First-principles data

Calculations on the (11-20) surface plane of AlAsInP in No. 160 (8.1 Å slab) with DFT (PBEsol) yield a mean distance to the closest neighbouring atom of 2.428 angstrom, an extent of the slab's atomic coordinates along the surface normal of 7.095 angstrom and a shortest nearest-neighbor distance of 2.349 angstrom. Calculations on B substituting for C in FeCSe3 in R-3c (1 in 6) with PET-OMat-S (machine-learned potential) yield a substitution energy E<sub>sub</sub> of -2.0 eV. With DFT (LDA), we obtain for the (11-20) surface plane of BGaP<sub>2</sub> in No. 160 (5.3 Å slab) (remark: doubtful: it includes the strain energy of another functional's geometry) a surface formation energy of 1.0 J/m^2. With HSE06@PBE, we obtain for the (110) surface plane of alpha-ClCs (11.5 Å slab) a calculated direct gap E<sub>g</sub>,dir of 5.656 eV. When bulk ClCs (Pm-3m) is measured, the band gap is 8.1 eV. Calculations on GdInN2 in R-3m with DFT (r2SCAN) yield a magnetic moment of 1.8 Bohr magnetons per atom. With vdW-DF-cx, we obtain for CoIrSb<sub>2</sub>Ti<sub>2</sub> in No. 115 (remark: doubtful: it includes the strain energy of another functional's geometry) an E<sub>mix</sub> (ref. TiCoSb and TiIrSb, both F-43m) of 17.66 meV atom⁻¹. With DFT (LDA), we obtain for a two-dimensional (2D) nanosheet of Ge<sub>2</sub>SeTe in No. 26 (2-layer-thick film) (remark: doubtful: the cells may differ in a second way, such as a distortion that only some of them made, so their differences needn't come from the stated change) a calculated direct gap E<sub>g</sub>,dir of 0.550 eV. With DFT (LDA), we obtain for PtSeTe in No. 156 an electronic density of states near the Fermi level (within about 0.4 eV) of 0.329 states/eV per atom. With DFT (PBE), we obtain for the (11-20) surface plane of Al<sub>2</sub>Ga<sub>2</sub>N<sub>3</sub>P in No. 156 (5.0 Å slab) an electron affinity (EA) of 4.0 eV. With DFT (LDA), we obtain for Sc2InN3 in I4/mmm an average volume per atom of 11 Å³/atom. Calculations on the (0001) surface of Ge in P63/mmc (5.0 Å film) with DFT (PBEsol) (remark: doubtful) yield a surface formation energy of 0.4 J/m^2. When Ge (Fd-3m) is measured, the surface energy is 1.06 J/m² ({111} implied). Calculations on the (100) surface plane of N<sub>4</sub>NaScZn<sub>4</sub> in No. 10 (5.8 Å slab) with DFT (PBEsol) yield an electron affinity (EA) of 2.9 eV. Calculations on wurtzite CdS in No. 186 with Stillinger-Weber (force field) yield an elastic constant C<sub>44</sub> of 39.03 GPa, an isotropic Poisson ratio (VRH) of 0.222, a v<sub>L</sub> (polycrystal) of 4.915 km s⁻¹, a polycrystalline transverse sound velocity of 2.939 km s⁻¹ and an elastic Debye temperature θ<sub>D</sub> of 331.9 K. Experiment gives CdS (P63mc) a C44 of 14.87 GPa (hexagonal, single crystal, 298 K), a Poisson's ratio of 0.38, a longitudinal speed of sound of 4.5 km/s (single crystal, 300 K, piezoelectrically active mode), a transverse speed of sound of 1800 m/s (hexagonal, class 6mm, piezoelectrically stiffened shear mode v4D) and a Debye temperature of 219 K (wurtzite, 0 K). Calculations on the (11-20) surface of Ga3Al2Sb5 in R3m (8.8 Å film) with DFT (PBE) yield an electron affinity (EA) of 4.0 eV. With DFT (PBE), we obtain for a neutral Fe-on-Co antisite in Fe2CoNi5 in Pmmm (32-atom cell) a mean radial displacement of the defect's first coordination shell (positive outward) of 0.010 angstrom and a displacement d<sub>max</sub> of the most displaced host atom of 0.024 angstrom. With DFT (PBE), we obtain for the (001) surface plane of anatase HfO<sub>2</sub> (5.3 Å slab) a VBM depth below vacuum of 5.9 eV. With DFT (r2SCAN), we obtain for the point defect Se<sub>N</sub> in AlN in No. 216 (substituted fraction x = 1/16) an a-axis length of 4.441 angstrom, an average distance from the dopant site to its 4 nearest neighbors of 2.323 angstrom and an atomic volume change ΔΩ/Ω<sub>0</sub> of 5.151 %. Calculations on Au<sub>2</sub>BrCl in No. 109 (-2.4% biaxial strain in the (001) plane) with PBEsol+D3(BJ) yield a calculated widest DOS gap near the Fermi level E<sub>F</sub> of 2.001 eV and a calculated occupied-unoccupied gap of 2.001 eV. Calculations on Nb4VSe8 in P63/mmc with DFT (r2SCAN) yield an a-axis length of 6.974 angstrom and a c lattice constant of 12.82 angstrom. As measured, it has c = 12.66 Å (Co1/4NbSe2 type, powder). Calculations on AsPSiZn in No. 9 with PET-OMat-S (machine-learned potential) yield a shear modulus (VRH average) of 48.57 GPa, an aggregate Young's modulus Y (VRH) of 120.0 GPa, an isotropic Poisson ratio (VRH) of 0.235, a v<sub>L</sub> (polycrystal) of 5.925 km s⁻¹, a polycrystalline transverse sound velocity of 3.486 km s⁻¹ and an elastic Debye temperature θ<sub>D</sub> of 418.9 K. Calculations on akimotoite (MgO<sub>3</sub>Si) with DFT (PBE) yield a calculated direct gap E<sub>g</sub>,dir of 5.954 eV. As measured, MgO3Si (enstatite, Pbca) has a band gap of 8.8 eV (300 K, normal-incidence specular reflectance). With DFT (r2SCAN), we obtain for the (010) surface plane of AlLuN<sub>3</sub>Sc in No. 44 (6.8 Å slab) a surface formation energy of 1.1 J/m^2. With DFT (PBE), we obtain for the (0001) surface of hcp Cu in P63/mmc (8.3 Å film) an electronic density of states near the Fermi level (within about 0.2 eV) of 0.366 states/eV per atom. Calculations on a sheet of rhombohedral SbI3 in R-3 (1 layer) with PBE+D3(BJ) yield a m<sub>e</sub>* of 0.36 mₑ. Calculations on O<sub>4</sub>TaTi in No. 65 with DFT (PBE) (remark: doubtful) yield an electronic density of states near the Fermi level (within about 0.4 eV) of 0.469 states/eV per atom and a spin polarization P close to the Fermi level of 40.14 %. With hybrid DFT (HSE06), we obtain for the neutral point defect V<sub>O</sub> in cubic Ag<sub>2</sub>O (supercell of 48 atoms) a calculated widest DOS gap near the Fermi level E<sub>F</sub> of 1.796 eV and a calculated occupied-unoccupied gap of 1.796 eV. Experiment gives undoped Ag2O (Pn-3m) a band gap of 1.4 eV (direct, approximate). Calculations on BaTeO3 in P21/m with HSE06@PBE yield a calculated bandgap of 3.9 eV. Measurements on it find a band gap of 3.7 eV (powder, diffuse reflectance). With DFT (r2SCAN), we obtain for the (010) surface plane of GeN<sub>4</sub>Si<sub>2</sub> in No. 11 (7.4 Å slab) a VBM depth below vacuum of 6.0 eV. Calculations on the neutral point defect Si<sub>Ti</sub> in PtSiTi in No. 62 (24-atom host supercell, chemical potentials taken from the elemental phases) with DFT (PBE) (remark: doubtful: it includes the strain energy of another functional's geometry) yield a formation energy of 3.7 eV. With HSE06@PBE, we obtain for the neutral point defect V<sub>Cd</sub> (next to 2 S and 2 Se) in Cd<sub>3</sub>S<sub>2</sub>Se in No. 44 (supercell of 30 atoms) a calculated widest DOS gap near the Fermi level E<sub>F</sub> of 1.893 eV and a calculated occupied-unoccupied gap of 1.893 eV. Calculations on a two-dimensional (2D) nanosheet of Mo<sub>3</sub>Te<sub>8</sub>W with revPBE yield an electronic density of states near the Fermi level (within about 0.4 eV) of 0.269 states/eV per atom. With optB88-vdW, we obtain for the neutral point defect V<sub>N</sub> (site 1 of 4) in In<sub>3</sub>N<sub>7</sub>Sc<sub>4</sub> in No. 12 (42-atom host supercell, chemical potentials taken from the elemental phases) (remark: doubtful: it includes the strain energy of another functional's geometry) a formation energy of 4.5 eV.